First-principles data

PBE+D3 run on GaAlPSb (space group R3m) finished: near-Fermi-level density of states (DOS, window half-width ≈ 0.2 eV) = 0.036 states/eV per atom
vdW-DF-C09 run on PtSSe (space group P-3m1, no. 164) (remark: doubtful) finished: near-Fermi-level density of states (DOS, window half-width ≈ 0.2 eV) = 0.168 states/eV per atom
LAK run on C2N3Ti5 (space group C2/m, no. 12), under biaxial strain of +0.5% in the (001) plane finished: near-Fermi-level density of states (DOS, window half-width ≈ 0.2 eV) = 0.333 states/eV per atom
PBE run on BaMnSb2 (space group I4/mmm, no. 139), applied [110]–[001] shear of +5.4% (remark: not the ground state) finished: near-Fermi-level density of states (DOS, window half-width ≈ 0.2 eV) = 0.815 states/eV per atom, spin polarisation of the electronic states near the Fermi level = -15.06 %, highest spin magnetic moment among all atomic sites = 3.727 μ_B, E_strained − E_unstrained = 6.417 meV/atom, τ = 1.225 GPa [measured: BaMnSb2 (I4/mmm): ordered moment 3.95 μB (for Mn, at 4 K, by neutron diffraction, on a single crystal)]
PBE run on CrSe2Te2V (space group P-6m2, no. 187), under biaxial strain of +3% in the (0001) plane, other dimensions fixed finished: near-Fermi-level density of states (DOS, window half-width ≈ 0.2 eV) = 0.528 states/eV per atom, spin polarisation of the electronic states near the Fermi level = 52.92 %, highest spin magnetic moment among all atomic sites = 2.574 μ_B
PW91 run on Co2Fe (space group C2/m, no. 12), under biaxial strain of +3% in the (001) plane finished: near-Fermi-level density of states (DOS, window half-width ≈ 0.2 eV) = 1.031 states/eV per atom, spin polarisation of the electronic states near the Fermi level = -71.03 %, highest spin magnetic moment among all atomic sites = 2.583 μ_B
r2SCAN run on rock-salt ZrN (space group Fm-3m) finished: near-Fermi-level density of states (DOS, window half-width ≈ 0.2 eV) = 0.324 states/eV per atom, ⟨v_F⟩ = 10.47 10⁵ m/s
PBE run on L12 Pt3Sn (space group Pm-3m, no. 221) finished: near-Fermi-level density of states (DOS, window half-width ≈ 0.2 eV) = 0.295 states/eV per atom, ⟨v_F⟩ = 2.994 10⁵ m/s
PBEsol run on MoReS2Se2, sheet finished: near-Fermi-level density of states (DOS, window half-width ≈ 0.2 eV) = 0.475 states/eV per atom
revPBE run on AgInOS (space group P3m1), at 1 GPa finished: near-Fermi-level density of states (DOS, window half-width ≈ 0.2 eV) = 0.417 states/eV per atom, ⟨v_F⟩ = 2.790 10⁵ m/s
PW91 run on Fe2NiPt (space group R-3m, no. 166) finished: near-Fermi-level density of states (DOS, window half-width ≈ 0.2 eV) = 0.874 states/eV per atom, ⟨v_F⟩ = 3.544 10⁵ m/s, spin polarisation of the electronic states near the Fermi level = -60.63 %, highest spin magnetic moment among all atomic sites = 2.729 μ_B
PBE+U run on AsCd2O6Sc (space group P4/mmm, no. 123) (remark: doubtful) finished: near-Fermi-level density of states (DOS, window half-width ≈ 0.2 eV) = 0.014 states/eV per atom